Computed values

| Compound | Symmetry | System | Theory | Remark | Result | observed |
|---|---|---|---|---|---|---|
| Er2O2(CN2) | P-3m1 | holes | HSE06 | - | Seebeck coefficient at 600 K (doping 1e+18 per cm³) 782 μV/K; Seebeck coefficient at 600 K (doping 1e+19 per cm³) 583 μV/K; Seebeck coefficient at 600 K (doping 1e+20 per cm³) 385 μV/K; Seebeck coefficient at 600 K (doping 1e+21 per cm³) 189 μV/K | - |
| Ca2TiSn2O8 | C2/m | temp. 300 K | r2SCAN | - | lattice thermal conductivity within one 100 nm grain (a) 3.3 W/(m K); lattice thermal conductivity within one 100 nm grain (b) 5.5 W/(m K); lattice thermal conductivity within one 100 nm grain (c) 4.6 W/(m K) | - |
| C2H8Br3CuNO | P-1 | - | r2SCAN+rVV10 | without LO-TO splitting | highest zone-center phonon 3514 cm⁻¹ | - |
| Lu2ZnO4 | C2/m | n-type conduction | r2SCAN with spin–orbit coupling | - | Seebeck coefficient at 300 K (doping 1e+18 per cm³) -406 μV/K; Seebeck coefficient at 300 K (doping 1e+19 per cm³) -216 μV/K; Seebeck coefficient at 300 K (doping 1e+20 per cm³) -70 μV/K | - |
| Ba2PdHfO6 | Fm-3m | - | r2SCAN | - | band gap at 300 K in r2SCAN 1.03 eV | - |
| CaMg2Se3 | Immm | temp. 300 K | r2SCAN | - | lattice thermal conductivity within one 100 nm grain (a) 2.5 W/(m K); lattice thermal conductivity within one 100 nm grain (b) 2.3 W/(m K); lattice thermal conductivity within one 100 nm grain (c) 1.9 W/(m K) | - |
| RbKS | Pnma | at 300 K | r2SCAN+rVV10 | - | frequency below which heat is carried (50%) 33 cm-1; frequency below which heat is carried (90%) 136 cm-1 | - |
| BaTiOF4 | Pbcm | - | r2SCAN | - | mean phonon frequency (Ba) 90 cm-1; mean phonon frequency (Ti) 351 cm-1; mean phonon frequency (O) 440 cm-1; mean phonon frequency (F) 278 cm-1 | - |
| Ta5W3 | P4/mmm | - | r2SCAN | - | percent change of axes for 1 percent of volume (a) 0.33; percent change of axes for 1 percent of volume (c) 0.34 | - |
| AgMgAsO4 | I-4 | - | r2SCAN | - | largest longitudinal e 0.25 C/m²; largest longitudinal d 7.1 pC/N; largest shear d 15.9 pC/N; size of hydrostatic d 0.0 pC/N; largest longitudinal g 123 mV m/N; largest thickness coupling k2 1.3 % | - |
| Cu3Sn | P6_3/mmc | - | r2SCAN | - | mean linear thermal expansion at 300 K 19.2 ppm/K; fully quasi harmonic thermal expansion at 300 K 22.0 ppm/K; electrons part of thermal expansion 0.1 ppm/K; mean Gruneisen parameter at 300 K 2.41; thermal pressure at 300 K 6.8 MPa/K; zero point swelling 0.54 % of volume | Cu3Sn (orthorhombic, Cmcm): linear thermal expansion coefficient 19 10⁻⁶/K (298 to 333 K) |
| Pd2In3 | P-3m1 | - | r2SCAN | - | vibrational free energy (50 K) 20 meV/atom; vibrational free energy (100 K) 14 meV/atom; vibrational free energy (200 K) -12 meV/atom; vibrational free energy (298 K) -50 meV/atom; vibrational free energy (600 K) -211 meV/atom; vibrational free energy (1000 K) -484 meV/atom | - |
| BaDyFe4O7 | P1 | - | r2SCAN+U | - | mean on site force constant (Ba) 82 N/m; mean on site force constant (Dy) 216 N/m; mean on site force constant (Fe) 198 N/m; mean on site force constant (O) 166 N/m | - |
| BeZnGe2As4 | I-4 | - | HSE06 | - | electronic permittivity 11.2; refractive index 3.35; birefringence 0.032; reflectance below the gap 0.292; electronic polarisability 31.2 Å³ per formula unit | - |
| CrO(OH) | R3m | - | r2SCAN+U+rVV10 and HSE06 | - | strongest infrared line 1973 cm-1; strongest infrared line's intensity 7093 km/mol; total infrared intensity 9392 km/mol; highest polar longitudinal frequency 2645 cm-1 | - |
| SnNb2O6 | R3m | - | r2SCAN | - | volume 14 Å³ per atom | SnNb2O6 (C2/c): volume 12.87 Å³/atom (diffraction) |
| double perovskite Ba2ErSbO6 | - | - | r2SCAN | - | rms displacement along one axis at 0 K (Ba) 0.036 Å; rms displacement along one axis at 0 K (Er) 0.028 Å; rms displacement along one axis at 0 K (Sb) 0.027 Å; rms displacement along one axis at 0 K (O) 0.061 Å | - |
| LuNbO4 | P2/c | - | r2SCAN | without LO-TO splitting | highest zone-center phonon 807 cm⁻¹ | - |
| Co(VO)2(PO4)2 | P2_1/c | - | HSE06 | - | electronic permittivity 3.68; refractive index 1.92; birefringence 0.162; reflectance below the gap 0.099; electronic polarisability 19.1 Å³ per formula unit | - |
| InGeSe3 | P-31m | n-type conduction | r2SCAN with spin–orbit coupling | - | Seebeck coefficient at 600 K (doping 1e+18 per cm³) -338 μV/K; Seebeck coefficient at 600 K (doping 1e+19 per cm³) -157 μV/K; Seebeck coefficient at 600 K (doping 1e+20 per cm³) -53 μV/K | - |
| Y2Pt2In | P4/mbm | - | PBEsol with spin–orbit coupling | - | superconducting temperature at other mu star (0.10) 2.6 K; superconducting temperature at other mu star (0.16) 1.2 K | - |
| CaMn2P2 | I4/mmm | - | r2SCAN+U and HSE06 | - | static dielectric constant 47 | - |
| In4GeS3 | I4/mmm | - | r2SCAN | - | nearest neighbours (In–Ge) 2.77 Å; nearest neighbours (In–S) 2.80 Å | - |
| BaIn2F8 | C2/m | - | r2SCAN | - | rms displacement along one axis at 298 K (Ba) 0.085 Å; rms displacement along one axis at 298 K (In) 0.072 Å; rms displacement along one axis at 298 K (F) 0.101 Å | - |
| CaCuAs | P6_3/mmc | holes | HSE06 with spin–orbit coupling | - | Seebeck coefficient at 300 K (doping 1e+18 per cm³) 283 μV/K; Seebeck coefficient at 300 K (doping 1e+19 per cm³) 132 μV/K; Seebeck coefficient at 300 K (doping 1e+20 per cm³) 56 μV/K | - |
| Ba4AsPO | Cmcm | n-type conduction | r2SCAN with spin–orbit coupling | The undoped crystal's own electrons and holes change the coefficient by 10 μV/K or more up to 10¹⁸ per cm³ at 900 K, and the second set's often at heavier doping and lower temperature too. Those values hang on the gap, and on giving electrons and holes the same relaxation time. r2SCAN usually makes a gap too narrow. HSE06 gives these bands a gap of 1.19 eV | Seebeck coefficient at 300 K (doping 1e+18 per cm³) -353 μV/K; Seebeck coefficient at 300 K (doping 1e+19 per cm³) -169 μV/K; Seebeck coefficient at 300 K (doping 1e+20 per cm³) -50 μV/K | - |
| K3PuO4(OH)2·2H2O | P21/c | - | r2SCAN | - | rms displacement at 298 K (K, a) 0.144 Å; rms displacement at 298 K (K, b) 0.139 Å; rms displacement at 298 K (K, c) 0.129 Å; rms displacement at 298 K (Pu, a) 0.103 Å; rms displacement at 298 K (Pu, b) 0.094 Å; rms displacement at 298 K (Pu, c) 0.095 Å | - |
| Ca2ZnSbN | P4/mmm | n-type conduction | r2SCAN with spin–orbit coupling | The undoped crystal's own electrons and holes change the coefficient by 10 μV/K or more up to 10²⁰ per cm³ at 300 K, up to 10²⁰ at 600 K and up to 10²¹ at 900 K, and the second set's often at heavier doping and lower temperature too. Those values, of which some even have their sign reversed, hang on the overlap, and on giving electrons and holes the same relaxation time. r2SCAN can close a real gap. HSE06 gives these bands no gap | Seebeck coefficient at 600 K (doping 1e+18 per cm³) 24 μV/K; Seebeck coefficient at 600 K (doping 1e+19 per cm³) 24 μV/K; Seebeck coefficient at 600 K (doping 1e+20 per cm³) 21 μV/K; Seebeck coefficient at 600 K (doping 1e+21 per cm³) -38 μV/K | - |
| Zn3(BO3)(PO4) | Cm | - | r2SCAN | - | thermal expansion at 300 K (a) 5.0 ppm/K; thermal expansion at 300 K (b) 10.2 ppm/K; thermal expansion at 300 K (c) 5.7 ppm/K | - |
| Sr3Ta2O8 | R-3m | - | r2SCAN | has imaginary modes | most imaginary phonon frequency -101 cm-1; highest phonon frequency 916 cm-1; highest longitudinal phonon frequency at gamma 916 cm-1 | - |
| wurtzite GaP | P6_3mc | - | r2SCAN | - | hole Frohlich coupling 0.222; hole polaron binding 11 meV; hole polaron mass 0.61 m_e; mean longitudinal polar phonon 49 meV | - |
| CaCrP2O7 | P-1 | - | r2SCAN+U and HSE06 | - | static dielectric constant 7 | - |